Calculated properties

Formula	Space group	System	Method	Remark	Result	measured
B2 PdAl	Pm-3m	-	DFT-r2SCAN	-	incompressibility 173 GPa	-
Ba2TiSnO6 (barium titanium tin oxide)	No. 225	-	AM05	doubtful	harmonic mean of the directional hole effective masses 1.116 m₀	-
Na2TaSbO6	No. 148	-	SevenNet-l3i5 (machine-learned potential)	-	Hill shear modulus 74.73 GPa; Young's modulus (Voigt–Reuss–Hill average) 190.6 GPa; second-order elastic constant C11 264.1 GPa; second-order elastic constant C12 78.16 GPa; second-order elastic constant C13 87.08 GPa; second-order elastic constant C33 239.3 GPa	-
FeCoNi intermetallic	No. 44	under uniaxial strain of +1% in the [010] direction	EAM (force field)	-	strain energy 0.296 meV atom⁻¹; longitudinal stress in uniaxial tension (+) or compression (−) 0.861 GPa	-
InGaPSb	No. 160	-	DFT-HSE06	-	calculated E_gap 0.7 eV	-
LiYPCl	No. 160	biaxial ε_∥ = +2.25%, (0001) plane	PBE+D3(BJ)	-	calculated E_gap 2.1 eV	-
ordered RuSn0.25Si0.75	No. 146	-	MACE-MPA-0 (machine-learned potential)	-	second-order elastic constant C44 87.28 GPa; VRH Poisson's ratio 0.263; speed of sound (longitudinal, polycrystalline) 5.720 km/s; transverse elastic wave velocity in the polycrystal 3.245 km/s; θ_D from the mean sound velocity 441.4 K	-
Pb3GeSSe7	-	nanosheet, lattice fixed to that of Sn3GeSSe7	DFT-PBE	-	work function Φ 5.6 eV	-
SnGeSi2Se8	No. 143	-	MACE-MPA-0 (machine-learned potential)	-	lowest zone-center optical phonon frequency (negative if imaginary) -87.45 cm-1	-
CoFe intermetallic	No. 12	-	DFT (LDA)	doubtful: it includes the strain energy of another functional's geometry	heat of formation 0.0 eV/atom	-
zinc-blende GaP	F-43m	-	DFT-PBEsol	-	static relative permittivity 13	static permittivity = 11.11
YMoSe3	P3m1	-1.5% uniaxial strain along [11-20]	DFT (LDA)	-	magnetic moment per atom 0.0 μB/atom	-
HfSe2	P21/c	-1% biaxial strain in the (100) plane	HSE06@PBE	-	calculated E_g^dir 1.755 eV	unstrained HfSe2 (1T, P-3m1): smallest direct gap = 2.02 eV (reflectivity)
ordered Cd0.75Hg0.25Se	No. 215	-	DFT-PBEsol	-	unit-cell edge length a 6.092 Å; calculated density 6.271 g/cm³; ⟨d_NN⟩ 2.634 Å	-
ordered Mg0.5Zn0.5O	No. 31	under uniaxial strain of -1.6% in the [001] direction	PET-MAD-S 1.6 (machine-learned potential)	-	V/N 12 Å^3/atom	-
TiSiO4	No. 65	biaxial ε_∥ = +0.5%, (001) plane	rigid-ion Morse (force field)	-	lowest zone-center optical phonon frequency (negative if imaginary) 65.99 cm-1	-
TiHfCN	No. 6	under uniaxial strain of +0.8% in the [001] direction	DFT-r2SCAN	-	unit-cell edge length a 6.311 Å; b-axis lattice constant 4.413 Å; unit-cell edge length c 7.098 Å; calculated density 9.476 g/cm³; ⟨d_NN⟩ 2.186 Å; minimum first-shell distance around Hf 2.200 Å	-
Ba2LaNbO6	C2/m	-	DFT-r2SCAN	-	V/N 16 Å^3/atom	volume = 15.61 Å³/atom (300 K, diffraction)
Zr2O3S	No. 25	-	DFT-PBE	-	average electron effective mass 0.67 m₀	-
HfZrTi2O8 (hafnium zirconium titanium oxide)	No. 6	strained +3% in shear between [100] and [010]	DFT-PBE	doubtful: the differences between the cells may be largely numerical noise or rounding	average electron effective mass 1.70 m₀	-
ordered CsCl0.6Br0.4	No. 71	-	DFT-PBEsol	-	average electron effective mass 0.39 m₀	-
InAlAsSb	Pmm2	-	DFT-PBEsol	-	calculated E_g^dir 0.180 eV	-
WTi3C4	R-3m	+2% biaxial strain in the (0001) plane, other dimensions held	DFT-PBEsol	-	mean density of states in a window of roughly ±0.2 eV centred on E_F 0.288 states/eV per atom; strain energy 16.99 meV atom⁻¹; mean in-plane normal stress in the tension-positive convention 13.18 GPa	-
B2 IrGa	-	-	DFT-PBE	doubtful: differences from other cells or methods may come from unequal k-meshes, smearings or other settings	incompressibility 218 GPa	-